First-principles data

With PET-MAD-S 1.6 (machine-learned potential), we obtain for BeZn3TeS3 (R3m) a volume of 20 Å^3/atom.
Calculations on Mo5NbTi2 (I4/mmm, tetragonal) with PET-OMAD-S (machine-learned potential) yield a volume of 16 Å^3/atom.
Calculations on S5SeSn3 (P31m, trigonal) ((0001) biaxial strain, ε = +0.75%) with r2SCAN+D3(BJ) yield a volume of 24 Å^3/atom.
Calculations on diamond (C) with DFT-PBEsol yield a volume of 6 Å^3/atom. As measured, it has a volume of 5.67 Å³/atom (323 K, diffraction).